Computed values

Q: What does PBE give for VCoGe [P6$_3$/mmc, #194] (using the MnCoGe cell parameters)?
A: The density of electronic states g(E) within roughly 0.2 eV on either side of the Fermi level is 1.003 states/eV per atom and the maximum spin magnetic moment on a single atom is 0.000 μB.

Q: What does PBEsol give for LiRhZn$_2$ [Fm-3m, #225]?
A: The C44 is 83.93 GPa and the polycrystalline Poisson's ratio ν (Hill average) is 0.348.

Task: estimate the PBE result for K$_2$VPO$_6$ [Fm-3m, #225] (at 9 GPa) (remark: without LO-TO splitting).
Answer: ω$_{max}$(Γ) 812 cm^-1

Task: estimate the LDA result for Mo2Ir [Fm-3m] (on the lattice of Mo2Co).
Answer: density of electronic states g(E) within roughly 0.2 eV on either side of the Fermi level 0.745 states/eV per atom and average Fermi velocity 4.928 10⁵ m/s

Q: What does SCAN give for Ir$_4$GeSi$_3$ [R3, #146] (remark: doubtful)?
A: The density of electronic states g(E) within roughly 0.2 eV on either side of the Fermi level is 0.089 states/eV per atom.

Task: estimate the PBEsol result for InGaN$_2$ [P-4m2, #115] (sheared by +1.8% between the [110] and [001] axes).
Answer: calculated energy band gap 0.28 eV
Experiment gives In0.5Ga0.5N (alloy, wurtzite, P63mc) a band gap of 1.75 eV (film, 295 K, optical absorption).

Q: What does MACE-MPA-0 (machine-learned potential) give for GeSi$_5$N$_8$ [I-4, #82] (+1% equibiaxial strain in (001))?
A: The elastic strain energy is 2.163 meV/atom and the average of the two in-plane principal stresses (tension taken as positive) is 3.451 GPa.

Q: What does PBEsol give for Ti$_8$C$_5$ [R-3m, #166] (+1% equibiaxial strain in (0001))?
A: The calculated energy band gap is 0.00 eV.